First-principles data

According to r²SCAN, the (11-20) face of rhombohedral RbCrSe2 (rubidium chromium selenide) in R-3m (3.8 Å thick film) has a maximum local spin moment of 3.101 μB.
According to SOGGA, tetragonal Fr2MoOCl5 in I4mm has a maximum local spin moment of 0.810 μB.
At the HSE06 level, monoclinic Ca2MnV2O8 (calcium manganese vanadium oxide) in C2/m shows a maximum local spin moment of 2.733 μB and an E_mix (ref. Ca2V3O8 and Ca2Mn3O8, both C2/m) of -7.730 meV per atom.
At the PBEsol level, C15 NdPt2 shows a maximum local spin moment of 3.088 μB.
According to PBEsol, the (001) face of monoclinic EuSnF7 (europium tin fluoride) in P21 (8.1 Å thick film) has a maximum local spin moment of 5.878 μB.
At the OFR2 level, trirutile nickel tantalate shows a maximum local spin moment of 1.598 μB. Experimentally, NiTa2O6 (P42/mnm) has an ordered moment of 1.6 μB (for Ni, 1.5 K, neutron powder diffraction).
According to r2SCAN+rVV10, Na4AuCoO5 in Cmcm has a maximum local spin moment of 2.807 μB.
At the r²SCAN level, cubic CoSeS (001) in P213 (5.6 Å thick film) shows a maximum local spin moment of 1.069 μB.